Calculated properties

## ordered Rb₂S₀.₅Se₀.₅ (space group P4/mmm)
HSE06 results
theoretical smallest direct gap: 2.788 eV

## Ba2LaTaO6 (space group C2/m)
r²SCAN results
static dielectric constant: 38.3
measured: Ba(La0.5Ta0.5)O3 (alloy): static permittivity 37 (ceramic, microwave frequency)

## Au₃AgCu₂ (space group P4/mmm), lattice fixed to that of Pd₃AgCu₂
WC results
theoretical band gap: 0.00 eV

## ferroelectric LiNbO₃ (space group R3c)
r²SCAN results
remark: without LO-TO splitting
highest zone-center phonon: 889 cm⁻¹
measured: LiNbO3 (R-3): highest zone-centre phonon 738 cm⁻¹ (powder, Raman scattering)

## In₂Ga₂AsSb₃ (space group Pmm2), biaxially strained by -2% in the (100) plane
rev-vdW-DF2 results
volume: 30.9 Å³ per atom

## SnPb3Te4 (space group Pm-3m)
HSE06 results
formation energy: -0.41 eV per atom

## 3R-WS2 (space group R3m), -2.4% uniaxial strain along [1-100], other dimensions held
HLE17 results
theoretical band gap: 1.45 eV
measured: unstrained WS2 (3R, R3m): optical gap 2.07 eV

## In₂AgZn (space group Pm)
PET-OMAD-S (machine-learned potential) results
remark: without LO-TO splitting
highest zone-center phonon: 171 cm⁻¹

## SrCd₃C₄N₈ (space group R3̄m)
PET-OMAD-S (machine-learned potential) results
elastic Debye temperature: 321.8 K

## Mn₂CoGa (space group F4̄3m)
HSE06 results
remark: doubtful: the run may have ended in a false, metastable or unconverged electronic or spin state
magnetic moment: 2.54 μB per atom
measured: saturation moment per atom 0.5125 μB (polycrystal, 5 K, SQUID VSM magnetisation)

## Ga₃AlAsBi₃ (space group Pmm2)
PBEsol results
remark: metallic, and in good metals electrons carry most of the heat; the lattice part leaves out scattering by electrons, so may be too high
lowest optical phonon at the zone centre (negative if imaginary): 31.44 cm⁻¹
mean lattice thermal conductivity at 300 K: 7.524 W/(m K)
mean lattice thermal conductivity at 300 K with a single isotope of each element: 7.550 W/(m K)

## BaAsH (space group R3m)
r²SCAN0 results
theoretical smallest direct gap: 2.738 eV

## K₂SnSeTe (space group P2₁/m)
r²SCAN results
volume: 39.4 Å³ per atom

## Ag₃Tl₂BiO₆ (space group C2/m)
PBE0-1/3+SOC results
volume: 16.7 Å³ per atom

## Ru₂AlSi (space group Fm3̄m), uniaxial strain ε = +0.5% along [110]
PBEsol results
volume: 12.6 Å³ per atom

## NaBTiO₄ (space group I4̄)
HSE06 results
formation energy: -2.70 eV per atom

## Tl₃IBr₂ (space group Immm)
PBEsol results
formation energy: -0.83 eV per atom

## Sc₃In₃Al₂N₈ (space group P2/m), uniaxial strain ε = -2% along [010]
CAM-B3LYP results
theoretical smallest direct gap: 6.371 eV

## HfAuIn (space group Cmcm)
r²SCAN results
volume: 21.5 Å³ per atom

## Sc₃MgIn₂ (space group P4/mmm)
PET-OMat-S (machine-learned potential) results
lowest optical phonon at the zone centre (negative if imaginary): 77.72 cm⁻¹

## LiZnSn (space group F-43m)
TPSS results
formation energy: 0.02 eV per atom

## CdS (space group R3m), (0001) in-plane biaxial strain of +2.25%, no out-of-plane cell relaxation
PBEsol results
theoretical smallest direct gap: 0.974 eV
measured: unstrained CdS (wurtzite, P63mc): band gap 2.41 eV (direct)

## calcite-type SrCO3 (space group R-3c)
BLYP results
volume: 15.2 Å³ per atom
measured: SrCO3 (Pnma): volume 12.95 Å³/atom (diffraction)

## CuInSnTe₄ (space group I4̄)
r²SCAN results
volume: 33.6 Å³ per atom